First-principles data

Mg4Hg2Se3Te3 (P3m1, #156) / r²SCAN+D3(BJ) / shear modulus (Hill average) 13.07 GPa / Young's modulus (Hill average) 35.73 GPa / elastic constant C11 63.22 GPa / elastic constant C12 38.89 GPa / elastic constant C13 31.74 GPa / elastic constant C33 69.88 GPa
MoTi (R-3m, #166), at 3 GPa / DFT-PBEsol / density of states within about 0.2 eV of the Fermi level 1.246 states/eV per atom / mean Fermi velocity 4.302 10⁵ m/s
Pb3SSeTe (P3m1, #156) / DFT (LDA) / calculated smallest direct gap 0.381 eV
ordered InP0.4As0.4Sb0.2 (Imm2, #44), -3% biaxial strain in the (001) plane / DFT-PBE / energy relative to the unstrained cell 12.54 meV/atom / mean in-plane stress, positive in tension -2.335 GPa
Sn2LaKO6 (P4/mmm, #123) / SevenNet-l3i5 (machine-learned potential) / shear modulus (Hill average) 81.37 GPa / Young's modulus (Hill average) 206.0 GPa / Poisson's ratio (Hill average) 0.266 / longitudinal speed of sound in a polycrystal 6.448 km/s / transverse speed of sound in a polycrystal 3.641 km/s / elastic Debye temperature 502.3 K
DyMg2 (P6_3/mmc, #194) / MACE-MPA-0 (machine-learned potential) / formation energy 0.04 eV/atom
Al2CuNi (P-6m2, #187) / PET-OMat-S (machine-learned potential) / shear modulus (Hill average) 67.84 GPa / Young's modulus (Hill average) 171.9 GPa / elastic constant C11 180.1 GPa / elastic constant C12 84.65 GPa / elastic constant C13 78.76 GPa / elastic constant C33 278.0 GPa
Cu2InAlO4 (C2/m) / MS2 (remark: doubtful) / hole mass (harmonic mean over directions) 2.891 m_e
ordered Mg0.5Cd0.5SnO3 (R3, #146), +1% biaxial strain in the (0001) plane / PBEsol+D3 / electron effective mass 0.21 m_e
ordered Ge0.5Si0.5C (P-6m2, #187), at 8 GPa / rev-vdW-DF2 / calculated smallest direct gap 1.400 eV
VTi2Hf2Si3 (Pm, #6) / PET-OMat-S (machine-learned potential) / volume 16.5 Å³/atom
NbCrF6 (I4/mmm, #139), +4.5% biaxial strain in the (001) plane / DFT-PBE / largest spin moment on one atom 3.752 μB / energy relative to the unstrained cell 41.04 meV/atom / mean in-plane stress, positive in tension 7.061 GPa
ordered Sn0.25Si0.75O2 (Pmm2, #25), +2% uniaxial strain along [001] / PET-MAD-S 1.6 (machine-learned potential) / energy relative to the unstrained cell 5.426 meV/atom / uniaxial stress, positive in tension 9.717 GPa
cubic barium titanate, -2.4% biaxial strain in the (001) plane / DFT-PBEsol (remark: without LO-TO splitting) / highest zone-center phonon 509 cm-1 [measured: unstrained BaTiO3 (P4mm): highest zone-centre phonon = 519 cm⁻¹ (polycrystal, Raman)]
PbC3 (P-4m2, #115) / PET-OMAD-S (machine-learned potential) / lowest optical phonon at the zone centre (negative if imaginary) -34.67 cm⁻¹
GeSi3C3Sn (Pm, #6), -1.6% biaxial strain in the (010) plane / PBE+D3(BJ) / calculated band gap 0.00 eV